Simulation summary

When a neutral Li interstitial in InB2P2As (I-4m2, #119) (30 atoms per supercell) is calculated with GGA-PBEsol, the density of states within about 0.4 eV of the Fermi level is 0.148 states/eV per atom.
We ran GGA-PBE on a neutral Pb-site vacancy in PbSn2SeTe2 (P3m1, #156) (24-atom host supercell, chemical potentials taken from the elemental phases) (remark: doubtful: it includes the strain energy of another functional's geometry) and found that its formation energy is 0.9 eV.
When a neutral Hf-site vacancy in hafnium germanate (HfGeO4) (Cmmm, #65) (48 atoms per supercell) is calculated with r²SCAN, the net spin moment of the cell is 4 μB and the largest spin moment on one atom is 0.606 μB.
When a substitutional Sb impurity at the Se site in ordered Mg0.5Zn0.5S0.75Se0.25 (P3m1, #156) (1 out of 4) is calculated with GGA-PBEsol (remark: doubtful: the moment doesn't fit the electron count, so bands are partly filled on this k-mesh), the theoretical widest gap near the Fermi level is 0.721 eV and the theoretical gap between filled and empty levels is 0.000 eV.
We ran SevenNet-l3i5 (machine-learned potential) on LaYGa2O6 (R32) and found that its volume is 12 Å³/atom.
We ran r²SCAN on Ta4NbN5 (P-6m2) and found that its lattice constant a is 2.943 Å and its lattice constant c is 14.43 Å.
When Sn4Ag3AuCuNi3 (P2/m, #10) is calculated with GGA-PBE, the theoretical band gap is 0.0 eV.
When PbCoNb (F-43m, #216) is calculated with GGA-PBEsol, the volume is 18 Å³/atom.
We ran r²SCAN on a 2D form of NbZrHfTe6 (remark: doubtful) and found that its density of states within about 0.4 eV of the Fermi level is 0.425 states/eV per atom.
When the (001) surface of TiMoSi4 (P2/c) (5.9 Å film) is calculated with PET-OMat-S (machine-learned potential), the surface energy is 1.9 J/m2.
When zincblende zinc telluride(110) (thickness t = 6.6 Å) is calculated with r2SCAN+D4, the ionization potential is 5.4 eV. In the lab, it shows an ionisation energy of 5.76 eV ((110) face).
When C substituting for Si in diamond cubic Si (Fd-3m) (6.25% C) is calculated with GGA-PBE, the theoretical gap between filled and empty levels is 0.000 eV.
When a neutral Ga-site vacancy in AlGaS3 (P-1, #2) (30 atoms per supercell) is calculated with GGA-PBE, the mean outward shift of the defect site's first shell of neighbours is -0.047 Å and the largest shift of a host atom is 0.724 Å.
When Ca3CO (Pm-3m) is calculated with MACE-MPA-0 (machine-learned potential), the shear modulus (Hill average) is 34.11 GPa, the Young's modulus (Hill average) is 81.54 GPa, the elastic constant C11 is 101.9 GPa, the elastic constant C12 is 15.93 GPa, the elastic constant C44 is 29.22 GPa and the Poisson's ratio (Hill average) is 0.195.
We ran LDA on the (100) surface of TiSe (Pnma) (12.8 Å film) (remark: doubtful: it includes the strain energy of another functional's geometry) and found that its surface energy is 2.0 J/m2.
We ran GGA-PBEsol on ordered HfGe1.5Si0.5N4 (R-3m, #166) and found that its volume is 11 Å³/atom.